cubic ordered Sr0.125Ca0.875CeReH6 (#216) / DFT-r2SCAN (remark: the magnetic order is undecided) / largest atomic magnetic moment 0.96 Bohr magnetons / spontaneous magnetization 0.12 T / min(E_non-FM) − E_FM 0.0 meV per magnetic atom
tetragonal Ho2FeAl8 intermetallic (#123) / DFT-r2SCAN (remark: 4f moments left out) / largest atomic magnetic moment 1.66 Bohr magnetons / spontaneous magnetization 0.00 T / absolute spin polarisation at the Fermi level 0.00 % / min(E_non-FM) − E_FM -111 meV per magnetic atom
monoclinic cesium strontium praseodymium oxide (Cs24SrPr7O24) (#8) / r2SCAN0 (remark: 4f moments left out; the magnetic order is undecided) / largest atomic magnetic moment 0.50 Bohr magnetons / spontaneous magnetization 0.01 T
rhombohedral GdBN2 (#167) / DFT-r2SCAN (remark: the magnetic order is undecided) / largest atomic magnetic moment 6.90 Bohr magnetons / spontaneous magnetization 0.00 T / min(E_non-FM) − E_FM -4 meV per magnetic atom
spinel-type Fe2AlO4 / DFT-r2SCAN / largest atomic magnetic moment 3.75 Bohr magnetons / spontaneous magnetization 1.49 T / absolute spin polarisation at the Fermi level 100 % / min(E_non-FM) − E_FM 22 meV per magnetic atom
monoclinic cerium cobalt silicide (Ce3Co2Si4) (#12) / DFT-r2SCAN / largest atomic magnetic moment 0.83 Bohr magnetons / spontaneous magnetization 0.03 T / absolute spin polarisation at the Fermi level 7 %
B20 MnGe / DFT-r2SCAN / largest atomic magnetic moment 3.21 Bohr magnetons / spontaneous magnetization 0.00 T / absolute spin polarisation at the Fermi level 0.00 % / min(E_non-FM) − E_FM -20 meV per magnetic atom; vs experimental value: ordered moment 1.81 μB (B20, for Mn, neutron powder diffraction), saturation moment per atom 1 μB (cubic B20 (FeSi type), ceramic, high-field magnetisation)
triclinic (NO2)8Ir(AsF6)7F6 (#2) / r2SCAN+rVV10 (remark: the magnetic order is undecided) / largest atomic magnetic moment 0.88 Bohr magnetons / spontaneous magnetization 0.02 T / min(E_non-FM) − E_FM 0.0 meV per magnetic atom